First-principles data

When RbInS2 in C2/c (on the r2SCAN+rVV10 structure) is calculated with G0W0@r2SCAN, the computed Eg (direct) is 3.95 eV.
We ran B3LYP on hexagonal Li3N (lithium nitride) in No. 191 (structure relaxed at the r²SCAN level) and found that its computed Eg (direct) is 2.88 eV.
When hardystonite (Ca2ZnSi2O7) is calculated with r2SCAN+D3, the computed Eg (direct) is 5.03 eV.
When columbite cobalt niobate is calculated with RPBE, the computed Eg (direct) is 0.57 eV.
When monoclinic Pb5S2I6 in No. 12 is calculated with vdW-DF-cx, the computed Eg (direct) is 1.71 eV. Measurements on Pb5S2I6 (C2/m) find an optical gap of 2.0 eV (approximate value, reflection spectra).
We ran r2SCAN+rVV10 on orthorhombic TlTaS3 in No. 62 and found that its computed Eg (direct) is 0.58 eV. As measured, it has an optical gap of 0.78 eV (at an unstated temperature).
When zircon-type holmium orthovanadate is calculated with r2SCANh (remark: 4f levels left out), the computed Eg (direct) is 4.25 eV. In experiments on HoVO4 (I41/amd), the band gap is 3.79 eV (optical absorption).
We ran HSEsol on monoclinic AlBr3 (aluminum bromide) in No. 14 (remark: it relaxed far from the starting structure) and found that its computed Eg (direct) is 5.47 eV.
When hexagonal lanthanum bromide (r2SCAN+rVV10 optimized structure) is calculated with an optimally tuned hybrid with spin-orbit coupling, the computed Eg (direct) is 5.64 eV. As measured, LaBr3 (P63/m) has a band gap of 5.9 eV.
When delafossite AgInO2 in R-3m (on the r2SCAN structure) is calculated with G0W0@r2SCAN, plus r2SCAN's shift by spin-orbit coupling, the computed Eg (direct) is 2.70 eV. Measurements on it find a smallest direct gap of 3.0 eV (3-layer polytype, powder, diffuse reflectance).
We ran optB88-vdW on KAsSe2 in Cc and found that its computed Eg (direct) is 1.46 eV.
We ran PBE0 on orthorhombic CdSb (cadmium antimonide) in No. 61 and found that its computed Eg (direct) is 1.34 eV.
When Cs2Hg3S4 in Ibam is calculated with rev-vdW-DF2, the computed Eg (direct) is 1.76 eV. In experiments on it, the band gap is 2.81 eV (direct).
When orthorhombic BaNiF4 (barium nickel fluoride) in No. 36 is calculated with B3LYP, the computed Eg (direct) is 5.90 eV.
We ran B3LYP on orthorhombic AgNbO3 (silver niobate) in No. 57 and found that its computed Eg (direct) is 3.88 eV. As measured, AgNbO3 (Pbcm) has an optical gap of 2.8 eV (roughly, at an unstated temperature, by optical absorption, on a polycrystal).
When karrooite (MgTi2O5) in Cmcm is calculated with r2SCANh, the computed Eg (direct) is 4.24 eV. Experiment gives MgTi2O5 (Cmcm) a band gap of 3.6 eV (298 K).
We ran B3LYP on K4Nb2S11 in Pca21 and found that its computed Eg (direct) is 2.74 eV.
When trigonal Pd3P2S8 (palladium thiophosphate) in No. 164 (r2SCAN+rVV10 optimized structure) is calculated with DD-r2SCANH with spin-orbit coupling, the computed Eg (direct) is 2.95 eV.
We ran r2SCAN0 on NaCl-type thulium monotelluride (4f states included as valence states) and found that its computed Eg (direct) is 1.38 eV. When it is measured, the band gap is 0.35 eV.
When monoclinic Bi2MoO6 in No. 14 is calculated with revPBE+D3 (remark: D3 may have made this false), the computed Eg (direct) is 2.35 eV.
When KTaO3 in Pm-3m (on the r2SCAN structure) is calculated with DD-RSH-CAM with spin-orbit coupling, the computed Eg (direct) is 5.06 eV. As measured, it has a smallest direct gap of 4.15 eV (295 K, spectroscopic ellipsometry).
When anti-La2O3-type Mg3Sb2 (r2SCAN+rVV10 optimized structure) is calculated with r2SCAN0, the computed Eg (direct) is 2.77 eV.
We ran B3LYP on Ba3Gd2P4S16 in Pbcn and found that its computed Eg (direct) is 3.84 eV.
When chalcopyrite magnesium silicon phosphide (structure relaxed at the r²SCAN level) is calculated with HSE06 with spin-orbit coupling, the computed Eg (direct) is 2.00 eV. In the lab, it shows a band gap of 2.03 eV (chalcopyrite, 298 K, pseudodirect, E perpendicular to c, photoconductivity).